First-principles data

When a neutral Au vacancy (next to 10 Au and 2 Bi) in Au7Bi (Fm-3m) (32-atom cell, Au-rich) is calculated with PET-OMAD-S (machine-learned potential), the formation energy is 0.30 eV.
We ran HLE17 on a rhombohedral Mo₄Ti(0001) slab (R3̄m) (4.5 Å film) and found that its work function is 3.97 eV.
When Ga_In in monoclinic InCu₃ (C2/m) (1 in 8) is calculated with r2SCAN, the density of states within about 0.4 eV of the Fermi level is 0.272 states/eV per atom.
We ran HSE03 on a free-standing 2D crystal of Bi₅SbS₃Te₆ and found that its calculated widest gap near the Fermi level is 1.009 eV and its calculated gap between filled and empty levels is 1.009 eV.
When orthorhombic WSe₃ (Cmcm) is calculated with BEEF-vdW, the calculated band gap is 0.00 eV.
When an orthorhombic Ga₂Pd₂Ba₃(1 0 0) slab (Immm) (6.5 Å film) is calculated with r2SCAN+SOC (remark: doubtful: it includes the strain energy of another functional's geometry), the surface energy is 0.62 J/m².
When neutral V_C in monoclinic Y₄C₂Te (P2₁/m) (28-atom cell) is calculated with r2SCAN, the density of states within about 0.4 eV of the Fermi level is 0.551 states/eV per atom.
When a neutral In-on-Se antisite (site 3 of 4) in InGa3Te2Se2 (P3m1) (48-atom cell, from the pure elements) is calculated with r2SCAN+D3(BJ), the formation energy is 2.76 eV.
When the (001) surface of NbSn2 (I4/mmm) (18.5 Å film) is calculated with r2SCAN, the work function is 3.98 eV.
We ran r2SCAN+SOC on rhombohedral Bi₂Rh₃S₂ (R3̄m) and found that its density of states within about 0.4 eV of the Fermi level is 0.560 states/eV per atom.
When neutral V_Hf (site 3 of 3) in trigonal Hf₁₀Ge₇ (P3̄1m) (34-atom cell) is calculated with BEEF-vdW, the density of states within about 0.4 eV of the Fermi level is 0.586 states/eV per atom.
We ran r2SCAN+SOC on tetragonal IrSr₂N₂ (I4/mmm) and found that its density of states within about 0.2 eV of the Fermi level is 0.675 states/eV per atom.
We ran N12 on trigonal Ag₂SrTe₂ (P3̄m1) (remark: doubtful) and found that its mean electronic relative permittivity is 9.542 and its long-wavelength refractive index (mean over directions) is 3.089.
We ran LDA on the (100) surface of HfZrN2O (I4mm) (8.0 Å film) and found that its ionization energy is 5.10 eV.
When Zn_Au in cubic Au₃La₃Sb₄ (I4̄3d) (1 in 12) is calculated with PBEsol, the calculated widest gap near the Fermi level is 0.420 eV and the calculated gap between filled and empty levels is 0.000 eV. Experimentally, undoped Au3La3Sb4 (I-43d) has a band gap of 0.15 eV (polycrystal, optical reflectivity).
When a monoclinic Cr₂Ti₂C₃(0 0 1) slab (C2/m) (14.4 Å film) is calculated with r2SCAN (remark: doubtful), the mean distance to the nearest neighbour is 1.991 Å and the distance between the film's outermost nuclei is 13.05 Å.